DFT results

Crystal	Symmetry	Case	Theory	Calculated band gap [eV]	experiment
PdNiIn2 intermetallic	Fm-3m, cubic	(1 1 0)-oriented surface, 4.5 Å film	HSE	0.00	-
LaPdAuSn2	P21/m	(010) surface, 4.6 Å film	HSE	0.00	-
iridium zinc boride Ir2Zn2B	P4/mbm, tetragonal	(1 0 0)-oriented surface, 8.5 Å film	HSE	0.00	-
MgHgGe2As4	C2	-	r2SCAN0	1.51	-
Ti5WZn2	I4/mmm	(100) surface, 6.8 Å film	BEEF-vdW	0.00	-
PtSe2Br2	C2/m, monoclinic	sheet, 1 layer	r2SCAN+rVV10	0.93	-
Hf2MoRu	P4/mmm	(110) surface, 4.6 Å film	HSE	0.00	-
strontium lanthanum selenide SrLa4Se5	I4/mmm, tetragonal	(1 0 0)-oriented surface, 8.5 Å film	vdW-DF3-opt1	0.00	-
Y2ScRh3 intermetallic	P4/mmm, tetragonal	-	PBEsol+DMFT	0.00	-
Tl2TeCl2Br4	C2/m	-	r²SCAN	2.34	-
La5Zn4Al intermetallic	P4/mmm, tetragonal	(1 1 0)-oriented surface, 10.4 Å film	r²SCAN	0.00	-
ordered BaSn0.5Ge0.5	Amm2, orthorhombic	-	HSE	0.00	-
Pd2Al intermetallic	I4/mmm, tetragonal	(1 1 0)-oriented surface, 14.5 Å film	HISS	0.00	-
eta-UO3	-	-	sX-LDA	3.76	UO3 (Pm-3m): band gap = 2.17 eV (experimental value quoted from Idriss)
strontium platinum oxide SrPtO3	R-3, rhombohedral	(10-11)-oriented surface, 9.2 Å film	HISS	1.91	-
TiPtAu intermetallic	P4/nmm, tetragonal	(1 0 0)-oriented surface, 10.1 Å film	HSE	0.00	-
RhSn2 intermetallic	-	(101) film, about 11 Å thick, with Ge for the outermost Sn	HSEsol	0.00	-
RbTeS2	P1, triclinic	-	DD-PBE0	2.05	-
TiCoAl	I4mm	(100) surface, 7.0 Å film	HSE	0.00	-
hafnium iron silicide Hf4FeSi	P4/mcc, tetragonal	(1 0 1)-oriented surface, 6.1 Å film	HSE	0.00	-
GaZn2AgS2Se2	Cm, monoclinic	-	B1WC	1.36	-
AlSiP3	Pnma, orthorhombic	(0 0 1)-oriented surface, 9.1 Å film	HSE03	0.62	-
strontium phosphide Sr3P2	P-3m1, trigonal	-	GGA-PBEsol	0.55	-
ScAuIn intermetallic	-	(11-20) film, about 9 Å thick, with Al for the outermost In	HSE	0.00	-